Simulation summary

We ran DFT-PBEsol on ZnPbTe2 (R-3m) (pressurized to 1 GPa) and found that its average DOS within approximately ±0.2 eV of the Fermi level is 0.220 states/eV per atom and its mean Fermi speed is 6.379 10⁵ m/s.

When VTaN2 (P-6) is calculated with WC (remark: doubtful), the average DOS within approximately ±0.4 eV of the Fermi level is 0.326 states/eV per atom.

We ran DFT-PBEsol on an atomically thin sheet of MoO3 (strained +1.5% along both in-plane axes) and found that its calculated bandgap is 1.88 eV.

We ran MACE-MPA-0 (machine-learned potential) on SiC (Cm) and found that its volume is 10.8 Å3/atom. When SiC (R3m) is measured, the volume is 10.33 Å³/atom (diffraction).